| Formula | Symmetry | System | Theory | Remark | Result | lab value |
|---|---|---|---|---|---|---|
| Mo3WO12 | P1 | +1.5% biaxial strain in the (001) plane | hybrid DFT (HSE06) | - | computed bandgap energy 2.8 eV | - |
| Sc5Nb2O12 | C2/m, monoclinic | - | DFT (r2SCAN) | - | average volume per atom 12 A^3/atom | - |
| Ti2ZnGe3 | Amm2, orthorhombic | (100)-plane biaxial strain: +1% | TASK | - | mean density of states in a window of roughly ±0.2 eV centred on EF 0.442 states/eV per atom | - |
| SrCaCdAsSb | Cmc2_1, orthorhombic | ε_[100] = -2%, uniaxial | DFT (r2SCAN) | - | energy relative to the unstrained structure 2.976 meV per atom; uniaxial stress (+ tensile, − compressive) -1.615 GPa | - |
| MgSc2SnO6 | R3 | - | GW (G0W0 from HSE06) | - | computed bandgap energy 6.4 eV | - |
| Cd3HgSe4 | I-42m, tetragonal | - | Stillinger-Weber (force field) | - | average volume per atom 28 A^3/atom | - |
| Sn3Se4 | C2/m | - | PET-OMAD-S (machine-learned potential) | - | bulk modulus 40 GPa | - |
| Cs3BrCl2 | Cmcm, orthorhombic | - | DFT (r2SCAN) | - | average electron effective mass 0.42 m_e | - |
| K2NiF4-type Ba2ZrO4 | - | at p = 3 GPa | HSE06+BSE | - | refractive index at 589 nm including excitonic effects 2.172 | - |
| Na2AgCl3 | Immm | +2% biaxial strain in the (001) plane, other dimensions held | PET-OMat-S+D3(BJ) (machine-learned potential) | - | energy relative to the unstrained structure 3.820 meV per atom; average in-plane stress (σxx + σyy)/2 (tensile > 0) 1.364 GPa | - |
| BaSbBiO6 | P312, trigonal | - | DFT (r2SCAN) | - | average electron effective mass 0.51 m_e | - |
| Al2SeS | R3m, rhombohedral | - | DFT (LDA) | - | average electron effective mass 0.43 m_e | - |
| Sc2GaN3 | I4/mmm, tetragonal | (001) biaxial strain, ε∥ = +2%, ε⊥ = 0 | DFT (PBEsol) | - | energy relative to the unstrained structure 11.49 meV per atom; average in-plane stress (σxx + σyy)/2 (tensile > 0) 8.566 GPa | - |
| Cs2CaCd2Te4 | C2/m, monoclinic | - | DFT (r2SCAN) | - | static dielectric constant 11 | - |
| 3R-WS2 | - | uniaxially strained by +3.6% along [11-20], zero transverse strain | rev-vdW-DF2 | - | ⟨dNN⟩ 2.414 angstrom; smallest first-neighbour distance of tungsten 2.413 angstrom; first-shell W bond distance (max.) 2.438 angstrom | - |
| TiNi6P4 | P-6m2, hexagonal | - | hybrid DFT (HSE06) | - | computed bandgap energy 0.0 eV | - |
| FeCoAl2 | Fm-3m, cubic | at p = 15 GPa | EAM (force field) | - | lowest optical phonon frequency at Γ (imaginary shown as negative) 226.1 cm^-1 | - |
| Ta2CrFe | Fm-3m | +2% biaxial strain in the (001) plane | hybrid DFT (HSE06) | - | computed bandgap energy 0.0 eV | - |
| Al7NAs6 | R3m, rhombohedral | - | DFT (PBEsol) | doubtful: the gap is so narrow that the bands may be crossed or inverted | computed bandgap energy 0.1 eV | - |
| In4P3Sb | I-42m, tetragonal | - | N12 | without LO-TO splitting | highest phonon wavenumber at q = 0 (without LO–TO splitting) 324 cm^-1 | - |
| chalcopyrite CuAlS2 | - | (110)-plane biaxial strain: +3% | HISS | - | computed bandgap energy 3.7 eV | unstrained CuAlS2 (I-42d): band gap 3.49 eV (300 K, optical) |
| Ti2Si2O7 | C2/m, monoclinic | - | DFT (r2SCAN) | doubtful: it relaxed to a cell whose proportions differ from the given one's by over 8% | computed bandgap energy 0.5 eV | - |
| Hf2NbTe6 | P-31m, trigonal | - | DFT (LDA) | doubtful: it includes the strain energy of another functional's geometry | formation energy referenced to the P-3m1 phases of HfTe2 and NbTe2 20.67 meV per atom | - |
| Ru2HfGe2 | I4/mmm, tetragonal | - | PET-OMat-S (machine-learned potential) | - | bulk modulus 176 GPa | - |